First-principles data

crystal & symmetry & system & functional & result & experimental value \\
\hline
high-temperature clinoenstatite (MgSiO$_3$) & C2/c & - & optB88-vdW & direction-averaged hole mass m$_h$ (harmonic mean) 3.284 m0 & - \\
hexagonal BN & - & +2.4% uniaxial strain along [1-100] & rev-vdW-DF2 & V/N 9.1 Å³/atom & unstrained BN (P63/mmc): volume = 9.04 Å³/atom (diffraction) \\